DFT results

* MnLi2O2F (space group No. 9): CHGNet 0.3.0 (machine-learned potential) volume 9 Å³ per atom
* AlScY2O6 (space group No. 187), +1% biaxial strain parallel to (0001): DFT-PBE volume 13 Å³ per atom
* AlCoMnSi (space group No. 216), uniaxial ε_[111] = +1.5%, ε⊥ = 0: optB88-vdW mean Fermi velocity 3.232 10⁵ m/s, energy relative to the unstrained cell 2.607 meV/atom, uniaxial stress, positive in tension 4.854 GPa
* 1T-TiSe2: rev-vdW-DF2 volume 21 Å³ per atom [expt.: volume = 21.80 Å³/atom (diffraction)]